Compound	Space group	System	Theory	Remark	Result	experiment
alpha-sodium disulphide	P-62m	-	DFT (r2SCAN)	-	electronic permittivity 3.48; lowest optical vibration 76 cm⁻¹; highest vibration at Γ, with the longitudinal shift 478 cm⁻¹; frequency of Na in step with its own copies 166 cm⁻¹	-
thallous selenite	Cm	-	r2SCAN+rVV10	-	lowest optical vibration at Γ 31 cm⁻¹; highest vibration at Γ, with the longitudinal shift 809 cm⁻¹; least principal static permittivity 15.66	-
Al2Ga3SiSb4	P1	-	DFT (r2SCAN)	-	volume 27.6 Å³ per atom	-
AgNH3Br	P21/m	-	r2SCAN, of the electrons alone	-	birefringence 0.077; refractive index 1.884	-
sulvanite-type copper tantalum sulfide	-	-	r2SCAN+rVV10 with independent particles and HSE06's gap, at long wavelengths	-	long-wave birefringence by independent particles 0.000; long-wave refractive index by independent particles 2.50	Cu3TaS4 (P-43m): refractive index 2.19 (film, at 852 nm, optical interference fringes)
La2Al intermetallic	I4/mcm	-	DFT-PBEsol	-	logarithmic mean energy of the phonons that couple 6.7 meV; London penetration depth without defects 80 nm; coherence length without defects 38 nm; spread of the superconducting gap over the Fermi surface 42 %; product of λ and the phonons' mean square energy 93 meV²	-
trigonal rubidium hexafluorogermanate	-	-	hybrid DFT (HSE06)	without LO-TO splitting	highest zone-center phonon 605 cm⁻¹	-
GaAl2 intermetallic	R-3m	-	phonons alone in r2SCAN, at 300 K	-	mean free path of electrons at 300 K in r2SCAN 12.5 nm	-
Ca2LaPd2 intermetallic	R-3	-	r2SCAN, from the Fermi surface	-	mean plasma frequency 1.91 eV	-
GeAs	I4mm	-	DFT (r2SCAN)	-	volume 20.4 Å³ per atom	-
MgRb2GeBr6	P21	-	r2SCAN+rVV10	-	density 3.99 g/cm³; energy above competing phases 26 meV/atom; cohesive energy 3.14 eV/atom	-
Cu2CoRhO4	R-3m	-	DFT (r2SCAN)	-	calculated least direct gap 1.24 eV	-
iron rhodium germanide Fe2RhGe	F-43m	-	DFT-PBE	-	density 9.26 g/cm³; energy above competing phases 70 meV/atom; cohesive energy 5.02 eV/atom; states at Fermi level 0.41 per eV per atom	-
UBaNa2OS4	Imm2	-	PBEsol, harmonic	-	lowest optical phonon at Γ (negative if imaginary) by PBEsol 31 cm⁻¹; highest phonon at Γ without the LO shift by PBEsol 417 cm⁻¹; lowest phonon among the waves that double the cell (negative if imaginary) by PBEsol -29 cm⁻¹; most imaginary phonon (negative, or 0 if there is none) by PBEsol -29 cm⁻¹; top of the phonon spectrum by PBEsol 587 cm⁻¹	-
Li2AgB	P-3m1	-	r2SCAN with the coupling to phonons	-	Sommerfeld coefficient γ in r2SCAN 3.21 mJ/(mol K²)	-
sodium copper phosphide NaCu4P2	R-3m	-	r2SCAN+rVV10	-	density 5.46 g/cm³; energy above competing phases 37 meV/atom; cohesive energy 3.76 eV/atom; states at Fermi level 0.22 per eV per atom	-
potassium cobalt oxide KCoO2	P4/nmm	-	r2SCAN+U	the magnetic order is undecided	magnetic moment 0.00 μB per atom	-
zinc carbodiimide	I-42d	-	r2SCAN+rVV10	without LO-TO splitting	highest zone-center phonon 2110 cm⁻¹	-
radium barium copper arsenide RaBaCu4As4	P4/mmm	-	DFT (r2SCAN)	-	width of the hyperbolic range of photon energy 0.26 eV; chroma C* 9; lightness L* 66; redness a* -1; yellowness b* 9; least plasma energy over polarisations 2.47 eV	-
Ge2P2Se6	Pc	-	r2SCAN+rVV10	-	magnetic moment 0.00 μB per atom	-
sodium tin nitride NaSn2N3	Cmc21	-	r2SCAN+rVV10	-	magnetic moment 0.00 μB per atom	-
InLu3Ge4O14	R-3m	-	DFT (r2SCAN)	-	volume 10.7 Å³ per atom	-
PbSCNCl	P-1	gap: HSE06, wavelength: 589, thickness: 500	an independent-particle absorption spectrum with spin-orbit coupling (PBE, with HSE06's shift)	-	Abbe number with spin-orbit coupling 9.8	-
Cs2InAlCl6	Fm-3m	-	r2SCAN+rVV10	-	formation energy -1.93 eV per atom	-
sodium calcium phosphide NaCaP	Pmc21	-	DFT-PBEsol	-	Fröhlich coupling α of the electrons 1.19; binding of the electrons' large polaron 38.6 meV; Fröhlich coupling α of the holes 1.60; binding of the holes' large polaron 52.2 meV; electronic permittivity behind the polarons 7.66; static permittivity behind the polarons 17.3	-
ThYSbTe	P4/mmm	-	DFT (r2SCAN)	-	volume 31.0 Å³ per atom	-
PbBiO	P21/m	-	rev-vdW-DF2	-	density 8.47 g/cm³; energy above competing phases 52 meV/atom	-
sodium thallium arsenide Na2TlAs	Fm-3m	-	r2SCAN, of the electrons alone	-	refractive index 5.374; birefringence 0.000	-
BaBiBr	I4/mmm	-	r2SCAN+rVV10	-	formation energy -1.71 eV per atom	-
HfAuBe intermetallic	P-62m	-	DFT (r2SCAN)	-	volume 16.1 Å³ per atom	-
alpha-ZrNI	Pmmn	-	r2SCAN, averaged at 300 K	-	mean hole mass 0.45 mₑ	-
magnesium zinc oxide MgZnO2	Pmc21	-	DFT (r2SCAN)	-	electron effective mass 0.31 electron masses	-